Within HSE12s, VInSbF₆ (space group No. 143) (biaxially strained by -1% in the (0001) plane) is found to have a net magnetization of 0.33 μB per atom.
half-Heusler ErPtBi (biaxially strained by +2% in the (001) plane) was studied in WC (remark: doubtful: the run may have ended in a false, metastable or unconverged electronic or spin state), where its net magnetization equals 0.89 μB per atom.
CeTeCl (space group P4/nmm) was studied in GGA-PBEsol, where its net magnetization equals 0.33 μB per atom.
Within HSE, Cu₂MnSnSSe₃ (space group No. 8) is found to have a net magnetization of 0.62 μB per atom.
Mg₂Co₃Ga (space group No. 166) (biaxially strained by +2% in the (0001) plane) was studied in MN15-L, where its net magnetization equals 0.76 μB per atom.
Within BEEF-vdW, TaZrCrRu (space group P4mm) (on the lattice of TaNbCrRu) is found to have a net magnetization of 0.13 μB per atom.
La₂Cr₂O₃S₂ (space group No. 139) was studied in r²SCAN (remark: not the ground state), where its net magnetization equals 0.89 μB per atom.
Within LDA, CoPt₂Pd (space group No. 2) is found to have a net magnetization of 0.68 μB per atom.
GdB₆ (space group No. 221) was studied in HSE06+SOC, where its net magnetization equals 1.03 μB per atom.
Within EV93, Na₂NiO₂ (space group No. 164) is found to have a net magnetization of 0.27 μB per atom.
Within GGA-PBEsol, TiV₂MoO₆ (space group No. 146) (biaxially strained by +2.4% in the (112̄0) plane) is found to have a net magnetization of 0.21 μB per atom.
Within HISS, As₂CuO₄ (space group No. 130) (remark: not the ground state) is found to have a net magnetization of 0.14 μB per atom. As measured, As2CuO4 (P42/mbc) has a net moment of 0.15 μB/atom (at 1.85 K, by SQUID magnetometry, on randomly oriented crystals).